Calculated properties

With MACE-MPA-0 (machine-learned potential), we obtain for MnP-type AsV in Pnma, no. 62 (+3% biaxial strain parallel to (010)) a volume per atom of 16 Å³ per atom.
With PBE+D3(BJ), we obtain for Hf3S4Se2 in Cm a volume per atom of 22 Å³ per atom.
Calculations on hexagonal Cl$_{3}$La with PET-MAD-S 1.6 (machine-learned potential) yield a volume per atom of 27 Å³ per atom.
Calculations on Na$_{2}$O$_{11}$Sb$_{4}$ in R$\bar{3}$c, no. 167 (+2% biaxial strain parallel to (10$\bar{1}$0)) with PET-OMat-S+D3(BJ) (machine-learned potential) yield a volume per atom of 12 Å³ per atom.
Calculations on RuIrBr6 in P-31m with PBE+D3(BJ) yield a volume per atom of 27 Å³ per atom.
Calculations on MoO$_{9}$W$_{2}$ in Cmmm, no. 65 with DFT (PBE) yield a volume per atom of 15 Å³ per atom.
With PET-OMat-S (machine-learned potential), we obtain for CHfN$_{2}$Zr$_{2}$ in C2, no. 5 (under uniaxial strain of +1.2% in the [010] direction) a volume per atom of 12 Å³ per atom.
Calculations on Ag$_{4}$AlCu$_{3}$ in Pmm2, no. 25 (+2% biaxial strain parallel to (100)) with EAM (force field) yield a volume per atom of 16 Å³ per atom.
With MACE-MPA-0 (machine-learned potential), we obtain for AlGaMo$_{6}$ in Pm$\bar{3}$, no. 200 a volume per atom of 15 Å³ per atom.
As measured, Ag (Fm-3m) at ambient pressure has a volume of 17.06 Å³/atom (diffraction). Calculations on Ag in R$\bar{3}$m, no. 166 (at 2 GPa) with EAM (force field) yield a volume per atom of 17 Å³ per atom.
With SevenNet-l3i5 (machine-learned potential), we obtain for CrO$_{4}$Se in C2/c, no. 15 a volume per atom of 17 Å³ per atom.
With DFT (r2SCAN), we obtain for Si$_{2}$TaZr in R$\bar{3}$m, no. 166 (-2% biaxial strain parallel to (0001)) a volume per atom of 18 Å³ per atom.
In the lab, S2Ti (P-3m1) shows a volume of 18.96 Å³/atom (diffraction). Calculations on S$_{2}$Ti in P$\bar{3}$m1, no. 164 with GFN1-xTB (tight binding) (remark: doubtful: it relaxed to a cell whose proportions differ from the given one's by over 8%) yield a volume per atom of 17 Å³ per atom.
In experiments on unstrained Mg2Ni (P6222), the volume is 17.25 Å³/atom (diffraction). Calculations on hexagonal Mg$_{2}$Ni (+1.2% biaxial strain parallel to (10$\bar{1}$0)) with PET-OMAD-S (machine-learned potential) yield a volume per atom of 17 Å³ per atom.
With DFT-LDA, we obtain for Al$_{2}$InNP$_{2}$ in I$\bar{4}$m2, no. 119 a volume per atom of 17 Å³ per atom.
Calculations on Ba$_{3}$Si$_{2}$ in P4$_{3}$2$_{1}$2, no. 96 with PBE+D3(BJ) yield a volume per atom of 33 Å³ per atom.
Calculations on Al$_{6}$AsP$_{5}$ in P3m1, no. 156 with PBEsol+D3 yield a volume per atom of 21 Å³ per atom.
With DFT (PBEsol), we obtain for Al$_{2}$As$_{6}$Ga$_{3}$In in P3m1, no. 156 (+0.5% biaxial strain parallel to (11$\bar{2}$0)) a volume per atom of 24 Å³ per atom.
Calculations on HfSe$_{4}$Ti in Cmmm, no. 65 with DFT (r2SCAN) yield a volume per atom of 24 Å³ per atom.
With vdW-DF-cx, we obtain for Li$_{5}$NbO$_{5}$ in C2/m, no. 12 a volume per atom of 10 Å³ per atom.
Calculations on Cd$_{6}$S$_{2}$Se$_{3}$Te in P31m, no. 157 (under uniaxial strain of -1.2% in the [0001] direction) with DFT (PBEsol) yield a volume per atom of 28 Å³ per atom.
With DFT (PBE), we obtain for NbO$_{7}$Y$_{3}$ in Cmmm, no. 65 a volume per atom of 14 Å³ per atom.
Calculations on CNRuW in Pmm2, no. 25 with DFT (PBE) yield a volume per atom of 10 Å³ per atom.
Experiment gives F2Ni (P42/mnm) a volume of 11.11 Å³/atom (diffraction). With DFT (PBEsol), we obtain for rutile F$_{2}$Ni in P4$_{2}$/mnm, no. 136 a volume per atom of 11 Å³ per atom.
Calculations on InN$_{8}$ScY$_{6}$ in C2/m, no. 12 (under uniaxial strain of +1.5% in the [001] direction) with PET-OMat-S (machine-learned potential) yield a volume per atom of 14 Å³ per atom.
Calculations on Cu$_{2}$GeO$_{6}$Sn in R3, no. 146 (at 4 GPa) with MACE-MPA-0 (machine-learned potential) yield a volume per atom of 11 Å³ per atom.
Calculations on GeSiTaTi in Pmmm, no. 47 with DFT (PBEsol) yield a volume per atom of 16 Å³ per atom.
When unstrained LaRh3 (R-3m) is measured, the volume is 18.06 Å³/atom (diffraction). Calculations on LaRh$_{3}$ in R$\bar{3}$m, no. 166 (under uniaxial strain of -1% in the [11$\bar{2}$0] direction) with PET-OMat-S (machine-learned potential) yield a volume per atom of 18 Å³ per atom.
With DFT (PBE), we obtain for W3MoB8 in P3m1 a volume per atom of 9 Å³ per atom.
With SevenNet-l3i5+D3(BJ) (machine-learned potential), we obtain for MgO$_{3}$Zn$_{2}$ in Cm, no. 8 (Cm chemical order, 44% hetero-pairs) a volume per atom of 12 Å³ per atom.
With MACE-MPA-0 (machine-learned potential), we obtain for InTe$_{5}$Tl in I$\bar{4}$, no. 82 (I$\bar{4}$ chemical order, 100% hetero-pairs) a volume per atom of 36 Å³ per atom.
As measured, NiSi (Pnma) has a volume of 12.09 Å³/atom (diffraction). Calculations on ε-FeSi-type NiSi with DFT (PBEsol) yield a volume per atom of 11 Å³ per atom.